Computed values

| Compound | Symmetry | Theory | Mean plasma frequency [eV] | experiment |
|---|---|---|---|---|
| tetragonal CuZnGa4 | P4/mmm | r2SCAN, from the Fermi surface | 7.32 | - |
| monoclinic Bi3InTe4 | Pm | r2SCAN+rVV10, from the Fermi surface | 0.98 | - |
| TiAl3-type TaGa3 | - | r2SCAN, from the Fermi surface | 2.38 | - |
| tetragonal KNb4O4F2 | P4/mmm | r2SCAN, from the Fermi surface | 3.06 | - |
| tetragonal Mg7Ga | P4/mmm | r2SCAN+rVV10, from the Fermi surface | 7.02 | - |
| fcc Au | - | r2SCAN, from the Fermi surface | 9.15 | plasma energy = 8.9 eV (Drude fit with constant interband permittivity) |
| AcPt2In4 | Pnma | r2SCAN, from the Fermi surface | 3.92 | - |
| rhombohedral HoAu3Al7 | R-3c | r2SCAN+rVV10, from the Fermi surface | 3.58 | - |
| Ti2Pd3 | Cmcm | r2SCAN, from the Fermi surface | 3.01 | - |
| tetragonal Sr5Ga3 | I4/mcm | r2SCAN, from the Fermi surface | 1.69 | - |
| Nb2SbS2 | P21/m | r2SCAN, from the Fermi surface | 2.35 | - |
| LaHfN2 | R-3m | r2SCAN, from the Fermi surface | 5.29 | - |
| SrAgGe | P-6m2 | r2SCAN, from the Fermi surface | 4.41 | - |
| monoclinic Ta2Se3 | P2_1/m | r2SCAN+rVV10, from the Fermi surface | 2.12 | - |
| tetragonal Pd2NbAl | P4/mmm | r2SCAN, from the Fermi surface | 5.92 | - |
| trigonal ordered Hf0.5Zr1.5C | P-3m1 | r2SCAN, from the Fermi surface | 2.79 | - |
| orthorhombic Sc3HfN4 | Cmmm | r2SCAN, from the Fermi surface | 5.23 | - |
| monoclinic Fe6Ga2Al | C2/m | r2SCAN, from the Fermi surface | 5.23 | - |
| tetragonal CaAg3Ge | P4/nmm | r2SCAN+rVV10, from the Fermi surface | 4.19 | - |
| Mg2Pt2Ga | C2/c | r2SCAN, from the Fermi surface | 3.95 | - |
| tetragonal Zr2Au | I4/mmm | r2SCAN, from the Fermi surface | 3.66 | - |
| tetragonal LiAcBi | P4/nmm | r2SCAN+rVV10, from the Fermi surface | 0.66 | - |
| In3Se4 | R-3m | r2SCAN+rVV10, from the Fermi surface | 3.38 | - |
| Y3ZrN4 | Cmmm | r2SCAN, from the Fermi surface | 4.87 | - |
| tetragonal Zr3InH2 | P4/mmm | r2SCAN, from the Fermi surface | 3.61 | - |
| tetragonal ZrTa2N | P4/nmm | r2SCAN+rVV10, from the Fermi surface | 4.61 | - |
| hexagonal close-packed Li | - | r2SCAN, from the Fermi surface | 6.65 | Li (Im-3m): plasma energy = 6.4 eV (Drude fit to optical data) |
| tetragonal Zr4In2N | I4_1/amd | PBEsol, from the Fermi surface | 1.63 | - |
| monoclinic Mg2Ni2Ga | C2/c | r2SCAN, from the Fermi surface | 3.93 | - |
| tetragonal Ti2Sn3 | P4/m | r2SCAN, from the Fermi surface | 1.92 | - |
| monoclinic Li6TlPb3 | P2_1/m | r2SCAN, from the Fermi surface | 3.53 | - |
| tetragonal Mg4PdCu | I422 | r2SCAN, from the Fermi surface | 6.71 | - |